## tetragonal ordered Ta0.75Nb0.25Rh (I4/mmm)
r2SCAN meta-GGA results
E_form: -0.49 eV atom⁻¹

## orthorhombic Lu3GeSe2 (Immm)
optB86b-vdW results
remark: doubtful: it includes the strain energy of another functional's geometry
E_form: -1.48 eV atom⁻¹

## HgCd4STe4 (R3m)
SOGGA results
E_form: -0.31 eV atom⁻¹

## SnBi2S2Te2 (R3m)
rVV10 results
E_form: -0.38 eV atom⁻¹

## rhombohedral copper(I) nitrate (R-3c)
DFT (PBEsol) results
E_form: -0.34 eV atom⁻¹

## tetragonal SrZn2SnGe (I4mm)
PET-OMAD-S (machine-learned potential) results
E_form: -0.36 eV atom⁻¹

## cubic Sc3Au (Pm-3n)
PET-OMat-S (machine-learned potential) results
E_form: -0.34 eV atom⁻¹

## tetragonal RuCuGa (P4/nmm)
LAK results
remark: doubtful: it includes the strain energy of another functional's geometry
E_form: -0.10 eV atom⁻¹

## Pb6SSe5 (C2/m)
PET-OMat-S (machine-learned potential) results
E_form: -0.56 eV atom⁻¹

## Ba2SnI6 (C2/m)
rVV10 results
E_form: -1.71 eV atom⁻¹

## rhombohedral SrBiO3 (R-3)
SevenNet-l3i5 (machine-learned potential) results
E_form: -1.82 eV atom⁻¹

## tetragonal Ag2Cu (I4/mcm)
vdW-DF-C09 results
E_form: 0.13 eV atom⁻¹

## tetragonal BaAl2Te4 (I422)
PET-OMAD-S (machine-learned potential) results
E_form: -0.85 eV atom⁻¹

## β-diniobium nitride
LAK results
E_form: -1.02 eV atom⁻¹
observed: formation enthalpy -255.6 kJ/mol (298.15 K, combustion bomb calorimetry)

## cubic Sr3AsBr3 (Pm-3m)
HSE06 hybrid DFT results
E_form: -2.05 eV atom⁻¹

## orthorhombic MgGeN2 (Pna21)
r2SCAN meta-GGA results
E_form: -0.73 eV atom⁻¹